SnSi5C6 (Pmm2) by HISS => V/N 10.9 A^3/atom
tetragonal zinc aluminum telluride (P-42m) by DFT (LDA) => V/N 29.1 A^3/atom
monoclinic Na2HOCl (P21/m) by DFT (LDA) => V/N 13.9 A^3/atom
tetragonal AlCa2N4 (I4/mmm) by DFT-r2SCAN => V/N 12.5 A^3/atom
trigonal GaScN2 (P3m1) by DFT-PBEsol => V/N 12.8 A^3/atom
cubic Rb2SCl6 (Fm-3m) by DFT-r2SCAN => V/N 27.4 A^3/atom
Ga2PSb (R3m), -1.2% biaxial strain in the (0001) plane by revPBE0+SOC => V/N 24.3 A^3/atom
SrCaLi2HfSe5 (Cm) by rev-vdW-DF2 => V/N 23.6 A^3/atom
tetragonal Sr4SbBiO (I4mm) by PBEsol+D3 => V/N 29.7 A^3/atom
CaAuSb (Amm2) by r2SCAN+SOC => V/N 26.1 A^3/atom [experiment: CaAuSb (P63/mmc): volume = 23.85 Å³/atom (diffraction)]
rhombohedral Sn6CSi3 (R3m) by DFT-PBEsol => V/N 24.7 A^3/atom
tetragonal In2Pt2CdMg (P-4m2), -1% isotropic strain within the (001) plane by DFT-PBEsol => V/N 20.9 A^3/atom
orthorhombic Al2In2AsSb3 (Pmm2) by DFT (LDA) => V/N 29.3 A^3/atom
orthorhombic dicopper trioxide (Fdd2) by PET-OMAD-S (machine-learned potential) => V/N 9.7 A^3/atom
monoclinic Lu3AcO6 (Cm) by DFT-r2SCAN => V/N 14.2 A^3/atom
orthorhombic BSeCl (Amm2), uniaxial strain ε = +2% along [010] by r2SCAN+rVV10 => V/N 24.5 A^3/atom